Simulation summary

At the r2SCAN level, CaAu2Si (space group Cmcm, No. 63) shows a density of 9.20 g cm⁻³, a formation energy with respect to competing phases of 38 meV/atom, a cohesive energy of 3.99 eV atom⁻¹ and an electronic DOS g(EF) of 0.41 per eV per atom.
According to r2SCAN, La3Pt8Ga3 (space group C2/m, No. 12) has a ΔEf of -1.1 eV atom⁻¹.
At the r2SCAN level, MnFe8 (space group I4/mmm, No. 139) shows a density of 7.79 g cm⁻³, a formation energy with respect to competing phases of 47 meV/atom, a cohesive energy of 4.46 eV atom⁻¹ and an electronic DOS g(EF) of 0.70 per eV per atom.
According to r2SCAN, a (10-11)-oriented Ti11RhB24 surface (space group R-3m, No. 166) has a surface energy σ of 2.9 J/m2.
According to r2SCAN, a neutral O vacancy in Ni2SiO4 (space group Fd-3m) (O-rich) has an E_form of 5.4 eV.
According to HSE06, Na3AlAs2 (space group Ibam) has a calculated Eg (direct) of 1.82 eV.
According to r2SCAN, wollastonite (CaSiO3) (space group P-1) has an elongation of the Wulff shape of 1.14, a flatness of the equilibrium crystal habit of 1.58, a fractional area of the dominant set of symmetry-equivalent faces on the Wulff polyhedron of 32 %, a weighted surface energy of the Wulff shape of 1.05 J/m2, a formation energy of a 5 nm nanoparticle of -3.156 eV atom⁻¹ and an equilibrium morphology sphericity of 0.868.
According to r2SCAN, a (0001)-oriented LaAlSi2 surface (space group P-3m1, No. 164) has a surface energy σ of 0.9 J/m2.
According to r2SCAN, TiNb6Mo3 (space group P21/m, No. 11) has an elongation of the Wulff shape of 1.01, a flatness of the equilibrium crystal habit of 1.01, a weighted surface energy of the Wulff shape of 2.528 J/m2, a formation energy of a 5 nm nanoparticle of 0.268 eV atom⁻¹ and an equilibrium morphology sphericity of 0.95.
At the a search for hops corrected in HSE06 (with a learned potential, which alone relaxed some or all structures) level, Mg3MoO6 (space group R3, No. 146) shows a HSE06 migration energy for vacancy-mediated O diffusion along the most favorable pathway of 1.51 eV.
At the r2SCAN level, Hf2(CN2)N2 (space group P-3m1, No. 164) shows a cell volume per atom of 12 Å³ per atom.
According to r2SCAN, a (10-10)-oriented FeGaTeO6 surface (space group P-31c, No. 163) has a surface energy σ of 1.1 J/m2.
At the the study of a defect in HSE06 (with r2SCAN+rVV10's lattice and size correction) level, Ag on In's site in CdInPSe (space group R3m) shows a HSE06 donor ionization energy of 1.32 eV, a defect acceptor charge transition level (CTL) relative to EV from the HSE06 hybrid functional of 0.44 eV and a HSE06 trap depth of the deepest defect level, relative to the nearest band edge of 0.44 eV.
At the r2SCAN+rVV10 level, Y8As4S3 (space group C2/m) shows a density of 5.10 g cm⁻³, a formation energy with respect to competing phases of 28 meV/atom, a cohesive energy of 5.66 eV atom⁻¹ and an electronic DOS g(EF) of 0.44 per eV per atom.
According to the study of adsorption in BEEF-vdW (on RPBE's structures), a (1 0 0)-oriented B2 NiSi surface has a Bayesian error estimate σ for the adsorption energy of hydrogen (BEEF-vdW) of 0.14 eV, a Bayesian error estimate σ for the adsorption energy of sulfur (BEEF-vdW) of 0.25 eV and a spread of the difference between the H* and S* binding energies across the BEEF-vdW ensemble of 0.21 eV.
At the r2SCAN level, WFe2 (space group P63/mmc) shows a shear modulus of 120 GPa and an E of 307 GPa.
According to HSE06, MgCd3S4 (space group P-43m, No. 215) has a calculated Eg (direct) of 2.70 eV.
At the r2SCAN level, ScZr3N4 (space group Pm-3m) shows a shear modulus of 170 GPa and an E of 418 GPa.
According to r2SCAN with the RPA's correction, L12 Ni3Al has an average vacancy-set energy with RPA correction of 1.82 eV.
At the r2SCAN level, PtGaGe (space group F-43m, No. 216) shows an elongation of the Wulff shape of 1, a flatness of the equilibrium crystal habit of 1, a weighted surface energy of the Wulff shape of 0.89 J/m2 and a formation energy of a 5 nm nanoparticle of -0.351 eV atom⁻¹.
According to r2SCAN, tetragonal AgGaS2 has a cell volume per atom of 22 Å³ per atom. As measured, it has a volume of 21.15 Å³/atom (diffraction).
According to r2SCAN, the (111) surface of MnAl2Si (space group P42/mnm) (no spin) has a surface energy σ of 1.7 J/m2.
At the derived from a search for surface states (r2SCAN+rVV10) level, InSbSe (space group Pnma) (remark: may differ on a face or cut of like energy) shows a semilocal Eg(surface)/Eg(bulk) of 99 %.
According to the study of doping limits (r2SCAN, against HSE06's band edges), Li2ZnSnTe4 (space group I-42m) has an n-type Fermi-level pinning position below the conduction band edge of 0.24 eV and a p-type Fermi-level pinning energy above the valence-band maximum of 0.56 eV.